Q: What does r2SCAN give for a neutral missing nitrogen atom (v_N) (site 2 of 3) in BaZrWN₄ (P2₁/m) (28-atom cell, from the pure elements)?
A: The formation energy is 3.50 eV.

Q: What does r2SCAN+D3(BJ)-ATM give for zirconium at the niobium position (Zr_Nb) in Ba₃SrNb₂O₉ (P-3m1) (1 in 4)?
A: The substitution energy is 1.18 eV.

Q: What does OFR2 give for the (110) surface plane of AgCl (P4₂/mnm) (22.5 Å film) (remark: doubtful: the cells may differ in a second way, such as a distortion that only some of them made, so their differences needn't come from the stated change)?
A: The ionization potential is 5.88 eV.
As measured, AgCl (Fm-3m) has an ionisation energy of 6 eV (photoemission threshold).

Q: What does HSE06 give for oxygen at the nitrogen position (O_N) (next to 3 W and 3 Y) in YWN₂ (Pnma) (1 in 16)?
A: The calculated gap between filled and empty levels is 0.000 eV.

Q: What does r2SCAN give for the (10-10) surface plane of FeCoSi (P-62m) (20.3 Å film)?
A: The net magnetic moment is 1.11 μB per atom.

Q: What does HSE06 give for a (10-10)-oriented slab of CaAg₂In (about 8 Å thick (on the ordered crystal's own axes))?
A: The work function is 3.34 eV.

Q: What does PBEsol give for rubidium at the cesium position (Rb_Cs) in CsFeF₄ (Pbcm) (1 in 4) (remark: not the ground state)?
A: The substitution energy is 0.09 eV.

Task: estimate the r2SCAN result for Ti₃IrCo₂ (P-3m1).
Answer: formation energy -0.65 eV per atom

Task: estimate the HSE06 result for S substituting for P in Al5PSb4 (Cm) (1 in 5).
Answer: calculated widest gap near the Fermi level 1.062 eV and calculated gap between filled and empty levels 0.000 eV

Q: What does TM give for spinel ZnGa₂O₄?
A: The calculated widest gap near the Fermi level is 2.463 eV and the calculated gap between filled and empty levels is 2.463 eV.

Q: What does PBEsol give for the (10-10) surface plane of Ti₂ZnN MAX phase (7.8 Å film)?
A: The surface energy is 2.39 J/m².

Task: estimate the r2SCAN result for a neutral Cu-on-Pt antisite (site 3 of 3) in Pt5Cu7 (C2/m) (36-atom cell, Pt-rich).
Answer: formation energy 0.33 eV

Q: What does r2SCAN give for Sc₂Cr₂CSi₂ (C2/m)?
A: The density of states within about 0.4 eV of the Fermi level is 0.402 states/eV per atom.

Q: What does r2SCAN give for copper at the cadmium position (Cu_Cd) in AgCd₂GaS₄ (Pmn2₁) (1 in 8)?
A: The net spin moment of the cell is 0.999 μB and the largest spin moment on one atom is 0.339 μB.

Task: estimate the PBEsol result for Cu8As (I4/mmm).
Answer: density of states within about 0.2 eV of the Fermi level 0.321 states/eV per atom

Q: What does EAM (force field) give for the (001) surface of NiAl12 (Im-3) (11.2 Å film)?
A: The surface energy is 1.16 J/m².

Q: What does sX-LDA give for the (100) surface plane of Sr₃AsBi (Pmmn) (7.2 Å film)?
A: The electron affinity is 3.84 eV.

Q: What does HSE06 give for lead at the arsenic position (Pb_As) (9-fold site) in YRu₆As₄ (P-6m2) (1 in 12)?
A: The substitution energy is 3.74 eV.

Q: What does rev-vdW-DF2 give for Sr₃Pb₅O₈ (Cm)?
A: The hole mass (harmonic mean over directions) is 0.429 m_e.

Task: estimate the HSE06 result for GdPd2Ga3 (P6/mmm).
Answer: net magnetic moment 1.19 μB per atom

Q: What does HSE06 give for Fe substituting for Cu in IrCuIn4 (Fmmm) (1 in 4) (remark: doubtful)?
A: The substitution energy is 0.01 eV.

Task: estimate the r2SCAN result for tin at the aluminum position (Sn_Al) in Nb₂Cr₃Al (R-3m) (1 in 4).
Answer: density of states within about 0.4 eV of the Fermi level 0.604 states/eV per atom

Q: What does r2SCAN give for CoCuSn2 (P-6m2)?
A: The bulk modulus is 112 GPa.

Q: What does r2SCAN+D3(BJ) give for a neutral missing phosphorus atom (v_P) in ordered ScP₀.₅As₀.₅ (R-3m) (28-atom cell)?
A: The density of states within about 0.4 eV of the Fermi level is 0.213 states/eV per atom.

Q: What does r2SCAN give for Ti₃FeCoIr (I4/mmm)?
A: The volume is 13.9 Å³ per atom.

Q: What does SOGGA give for gallium at the indium position (Ga_In) in Cu₃In (C2/m) (1 in 8) (remark: doubtful: it includes the strain energy of another functional's geometry)?
A: The substitution energy is -0.47 eV.

Q: What does SevenNet-0+D3(BJ) (machine-learned potential) give for LaH₂I (R-3m)?
A: The shear modulus (Hill average) is 11.23 GPa, the Young's modulus (Hill average) is 29.09 GPa, the elastic constant C11 is 78.86 GPa, the elastic constant C12 is 35.10 GPa, the elastic constant C13 is 4.83 GPa and the elastic constant C33 is 21.37 GPa.

Task: estimate the HSE06 result for indium at the silver position (In_Ag) in orthorhombic AgCNS (1 in 8).
Answer: calculated widest gap near the Fermi level 3.502 eV and calculated gap between filled and empty levels 3.502 eV
Experiment gives AgCNS (C2/c) a band gap of 3.4 eV (powder, nanostructure, diffuse reflectance).

Q: What does PBEsol give for a neutral fluorine interstitial defect (Fᵢ) in CdZnGeO₄ (Cm) (28-atom cell, from the pure elements)?
A: The formation energy is -0.59 eV.

Q: What does r2SCAN give for a neutral missing germanium atom (v_Ge) (site 3 of 3) in Pd₂Ni₁₂Ge₇ (P-6) (42-atom cell, from the pure elements)?
A: The formation energy is 2.39 eV.

Q: What does r2SCAN give for antimony at the sulfur position (Sb_S) (site 2 of 3) in enargite-type Cu₃PS₄ (12.5% Sb)?
A: The lattice constant a is 7.193 Å, the lattice constant b is 6.442 Å, the lattice constant c is 6.203 Å, the mean distance from the doped site to its 4 nearest neighbours is 2.500 Å and the change in volume per atom is 4.794 %.

Task: estimate the PBEsol result for Ni₂Cu₃Al₂In₃ (Cm).
Answer: formation energy -0.19 eV per atom